DFT results

compound & symmetry & case & expt. & functional & remark & result \\
\hline
PbGe$_{7}$ & I-42m & - & - & PBE & - & density of states within about 0.2 eV of the Fermi level 0.060 states/eV per atom \\
TaNbCo6 & P4/mmm & - & - & PBE & - & density of states within about 0.2 eV of the Fermi level 0.917 states/eV per atom \\
In$_{2}$NAs & P3m1 & biaxial ε$_{∥}$ = -0.5%, (10-10) plane & - & PBEsol & - & density of states within about 0.2 eV of the Fermi level 0.193 states/eV per atom; energy relative to the unstrained cell 0.430 meV/atom; mean in-plane stress, positive in tension -0.625 GPa \\
delta′-NbN & - & starting prototype: NiAs & NbN (hexagonal epsilon-NbN, P63/mmc): shear modulus 200.5 GPa (ceramic, 300 K, ultrasonic interferometry); NbN (hexagonal): Young's modulus 480 GPa & r2SCAN & - & density of states within about 0.2 eV of the Fermi level 0.297 states/eV per atom; mean Fermi velocity 4.553 10⁵ m/s; shear modulus (Hill average) 181.0 GPa; Young's modulus (Hill average) 457.5 GPa; elastic constant C11 474.6 GPa; elastic constant C12 274.9 GPa \\
ReMoS$_{4}$ & - & two-dimensional (2D) nanosheet, uniaxial strain ε$_{yy}$ = +0.8%, y in-plane and ⊥ shortest lattice vector & - & PBE+rVV10L & - & density of states within about 0.2 eV of the Fermi level 0.489 states/eV per atom \\
AgNiPCl & R3m & - & - & PBE & doubtful: the average over energy may be far from the value at the Fermi level itself, and can even change the other way & density of states within about 0.2 eV of the Fermi level 0.623 states/eV per atom \\
Mn5FeSn2 & Amm2 & on the lattice of Mn5FeGe2 & - & PBEsol & - & density of states within about 0.2 eV of the Fermi level 0.824 states/eV per atom; spin polarisation near the Fermi level 38.33 %; largest spin moment on one atom 1.521 μB \\
Cu$_{3}$Ag$_{3}$Sn$_{2}$ & P4mm & at 5 GPa & - & PBE & - & density of states within about 0.2 eV of the Fermi level 0.294 states/eV per atom \\
TaSi3C4 & P3m1 & - & - & r2SCAN & - & density of states within about 0.2 eV of the Fermi level 0.293 states/eV per atom \\
TiWCP & P-6m2 & under uniaxial strain of +1% in the [0001] direction, other dimensions fixed & - & LAK & - & density of states within about 0.2 eV of the Fermi level 0.391 states/eV per atom \\
AgCu2Al & Cmmm & - & - & PBE & - & density of states within about 0.2 eV of the Fermi level 0.287 states/eV per atom; mean Fermi velocity 9.752 10⁵ m/s \\
MgGeSi$_{2}$P$_{4}$ & I-4 & - & - & PBE & - & density of states within about 0.2 eV of the Fermi level 0.200 states/eV per atom \\
VSe & Fm-3m & relaxed from R-3m & - & PW91 & not the ground state & density of states within about 0.2 eV of the Fermi level 1.527 states/eV per atom; mean Fermi velocity 1.965 10⁵ m/s; spin polarisation near the Fermi level 81.29 %; largest spin moment on one atom 2.391 μB \\
TiSe$_{2}$ & - & two-dimensional (2D) nanosheet, in the TaSe$_{2}$ lattice & - & r2SCAN & - & density of states within about 0.2 eV of the Fermi level 0.210 states/eV per atom \\
BiVSe4 & P-6m2 & +4.5% shear strain between [11-20] and [0001] & - & LDA & - & density of states within about 0.2 eV of the Fermi level 0.590 states/eV per atom; spin polarisation near the Fermi level -24.20 %; largest spin moment on one atom 1.129 μB \\
Pt$_{3}$SeS$_{5}$ & P3m1 & biaxial ε$_{∥}$ = +3%, (0001) plane & - & r2SCAN & doubtful & density of states within about 0.2 eV of the Fermi level 0.081 states/eV per atom \\
ZrVSiGe & Pmm2 & +2.4% biaxial strain in the (001) plane, other dimensions held & - & vdW-DF-cx & - & density of states within about 0.2 eV of the Fermi level 0.905 states/eV per atom; energy relative to the unstrained cell 20.16 meV/atom; mean in-plane stress, positive in tension 7.527 GPa \\
PtCuAl & P3m1 & - & - & PBE & - & density of states within about 0.2 eV of the Fermi level 0.451 states/eV per atom; mean Fermi velocity 6.788 10⁵ m/s \\
VReS2Te2 & P-6m2 & at 1 GPa & - & r²SCAN+rVV10 & - & density of states within about 0.2 eV of the Fermi level 0.387 states/eV per atom; spin polarisation near the Fermi level -13.80 %; largest spin moment on one atom 1.005 μB \\
Ru3Pd2Ge2Si3 & Cmmm & at 3 GPa & - & r²SCAN+D3(BJ) & doubtful & density of states within about 0.2 eV of the Fermi level 0.269 states/eV per atom \\
W$_{2}$Re & Fmmm & biaxial ε$_{∥}$ = -1%, (001) plane & - & TPSS & - & density of states within about 0.2 eV of the Fermi level 0.730 states/eV per atom; mean Fermi velocity 6.959 10⁵ m/s \\
A15 V$_{3}$Ge & - & (001) biaxial strain, ε$_{∥}$ = -4.5%, ε$_{⊥}$ = 0 & - & LDA & - & density of states within about 0.2 eV of the Fermi level 1.112 states/eV per atom; energy relative to the unstrained cell 79.35 meV/atom; mean in-plane stress, positive in tension -26.48 GPa \\
VS$_{2}$ & - & two-dimensional (2D) nanosheet, under an in-plane biaxial strain of +1.6% & - & LDA & - & density of states within about 0.2 eV of the Fermi level 0.774 states/eV per atom; energy relative to the unstrained cell 5.001 meV/atom; mean in-plane stress, positive in tension 1.791 N/m \\
IrRu$_{3}$ & Pm-3m & - & - & PBE+D3(BJ) & - & density of states within about 0.2 eV of the Fermi level 0.929 states/eV per atom; mean Fermi velocity 6.612 10⁵ m/s \\
Ca$_{2}$AuScO$_{4}$ & P4/mmm & - & - & PBE & - & density of states within about 0.2 eV of the Fermi level 0.275 states/eV per atom \\
PtCu & Pm-3m & at 12 GPa & - & r2SCAN & - & density of states within about 0.2 eV of the Fermi level 0.950 states/eV per atom; mean Fermi velocity 3.326 10⁵ m/s \\
Co$_{5}$Ge$_{2}$Si$_{3}$ & P4/mmm & biaxial ε$_{∥}$ = +0.5%, (001) plane & - & PBE & - & density of states within about 0.2 eV of the Fermi level 0.611 states/eV per atom; spin polarisation near the Fermi level -30.45 %; largest spin moment on one atom 0.671 μB; energy relative to the unstrained cell 0.423 meV/atom; mean in-plane stress, positive in tension 1.018 GPa \\
Cd$_{2}$TeS & P4/mmm & - & - & r2SCAN & doubtful & density of states within about 0.2 eV of the Fermi level 0.140 states/eV per atom \\
W2MoCrC4 & Pmm2 & -0.5% biaxial strain in the (001) plane & - & PBEsol & - & density of states within about 0.2 eV of the Fermi level 0.217 states/eV per atom; energy relative to the unstrained cell 1.359 meV/atom; mean in-plane stress, positive in tension -4.282 GPa \\
CuCdO$_{2}$ & P3m1 & in the CuZnO$_{2}$ lattice & - & rSCAN & - & density of states within about 0.2 eV of the Fermi level 0.739 states/eV per atom; mean Fermi velocity 1.839 10⁵ m/s \\
simple cubic Bi & - & - & - & PW91 & - & density of states within about 0.2 eV of the Fermi level 0.535 states/eV per atom; mean Fermi velocity 17.14 10⁵ m/s \\
Pt$_{2}$CuAl & P4/mmm & -1.5% axial strain in the [110] direction & - & LDA & - & density of states within about 0.2 eV of the Fermi level 0.191 states/eV per atom; mean Fermi velocity 5.838 10⁵ m/s; energy relative to the unstrained cell 2.618 meV/atom; uniaxial stress, positive in tension -4.342 GPa \\